KGaGeSe4 in I-4 by DFT (r2SCAN) => static relative permittivity 8.1
CsSeO4 in P-1 by DFT-PBEsol => static relative permittivity 6.5
RbKNa2Se2 in P4mm by DFT (r2SCAN) => static relative permittivity 8.1
IrSbP in P21/c by DFT (r2SCAN) (remark: doubtful) => static relative permittivity 24.6
antifluorite Mg2C, -1.5% biaxial strain in the (001) plane by r²SCAN+D4 => static relative permittivity 14.1
BaLa2SnO6 in R3, -1.5% uniaxial strain along [0001] by DFT-PBEsol => static relative permittivity 18.7
CsRbPbZn2S4 in Cm by DFT (r2SCAN) => static relative permittivity 16.9
SrCa3Cd2O6 in C2 by DFT-PBEsol => static relative permittivity 18.9
KGaO2 in P63/mmc, on the lattice of KScO2 by DFT (LDA) => static relative permittivity 16.6
CsSnTe2S in P1 by DFT (r2SCAN) => static relative permittivity 15.2
Mg2In2O5 in R3m, +3% uniaxial strain along [0001], other dimensions held by DFT-PBEsol => static relative permittivity 14.9
K2TlAsBr6 in R3, on the lattice of K2TlAsCl6 by DFT-PBEsol (remark: doubtful) => static relative permittivity 15.7
Al3BN4 in P-43m, +1% biaxial strain in the (110) plane by DFT-PBEsol => static relative permittivity 10.2
RaNaSF in P4/nmm by DFT-PBEsol => static relative permittivity 11.7
AlS in Pnnm by DFT (r2SCAN) => static relative permittivity 8.0
Ag2LiRhH6 in P-3m1 by DFT-PBEsol => static relative permittivity 11.9
MgCu2HfTe4 in I-42m, -3% biaxial strain in the (001) plane by DFT-PBEsol (remark: doubtful) => static relative permittivity 12.8
CaV2O6 in C2/m, -3% biaxial strain in the (001) plane by DFT-PBEsol => static relative permittivity 10.0 [measured: unstrained CaV2O6 (monoclinic, C2/m): static permittivity = 10.2 (ceramic, microwave frequency, 95.5% dense)]
Ca4As2BrI in R-3m, +4.5% shear strain between [11-20] and [1-100] by DFT (r2SCAN) => static relative permittivity 12.5
Pb2O3 in P21/c, at 16 GPa by DFT-PBEsol (remark: doubtful) => static relative permittivity 26.8 [measured: Pb2O3 (P21/c) at ambient pressure: static permittivity = 15 (powder, 300 K, dielectric measurement)]
MgGa2Se4 in I-42m by DFT-PBEsol (remark: doubtful) => static relative permittivity 10.1
Ba2LuBiO6 in R-3 by DFT-PBEsol => static relative permittivity 26.4
CdIn2S4 in I-42m, +4.5% shear strain between [001] and [100] by DFT-PBEsol (remark: doubtful) => static relative permittivity 10.0 [measured: unstrained CdIn2S4 (Fd-3m): static permittivity = 17]
SrPbF6 in R-3 by DFT (r2SCAN) (remark: doubtful: two programs disagree under PBEsol) => static relative permittivity 13.4